First-principles data

crystal	symmetry	system	theory	result	experiment
BaCdSbF	P4/nmm	(100) facet, 4.6 Å thick	DFT (PBE)	electron affinity (EA) 3.02 eV	-
body-centered cubic Ta	-	(110) facet, 9.4 Å thick	r2SCAN meta-GGA	workfunction 4.91 eV	work function = 4.8 eV (bcc, (110) face)
Ba<sub>2</sub>SO	P4/mmm	-	PBE+D3(BJ)	volume 28.2 Å³ per atom	-
TaTiSi<sub>2</sub>	Cmmm	(100) facet, 10.5 Å thick	DFT-LDA	average distance from each atom to its closest neighbor 2.542 Å; height difference between the highest and lowest nuclei in the film 8.886 Å; shortest interatomic distance 2.498 Å	-
W3S4Se2	Cm	-	MACE-MPA-0+D3(BJ) (machine-learned potential)	E<sub>form</sub> -0.82 eV/atom	-
PdTe<sub>2</sub>	Pa-3	(001) facet, 6.8 Å thick	DFT (PBE)	average distance from each atom to its closest neighbor 2.717 Å; height difference between the highest and lowest nuclei in the film 5.176 Å; shortest interatomic distance 2.715 Å	-
GeBiSbTe4	R3m	-	rev-vdW-DF2	conduction-band effective mass 0.12 mₑ	-
CdInGaSe<sub>4</sub>	I-4	neutral lithium in an interstitial position, pure-element reservoirs, 35-atom supercell	DFT (PBE)	E<sub>form</sub> -0.97 eV	-
beta-Si<sub>3</sub>N<sub>4</sub>	-	-	PET-OMat-S (machine-learned potential)	E<sub>form</sub> -1.16 eV/atom	formation enthalpy = -828 kJ/mol (powder, 298.15 K, fluorine combustion calorimetry)
CoPdGe2	P21	-	SevenNet-l3i5 (machine-learned potential)	compression modulus 112 GPa	-
CoCu<sub>3</sub>Sn<sub>4</sub>	P-3m1	-	SevenNet-l3i5 (machine-learned potential)	elastic modulus C<sub>44</sub> 37.23 GPa; Poisson's ratio (Voigt–Reuss–Hill average) 0.412	-
GeSi<sub>2</sub>C<sub>2</sub>Sn	P3m1	(11-20) facet, 5.2 Å thick	DFT (PBEsol)	surface energy γ 1.10 J/m2	-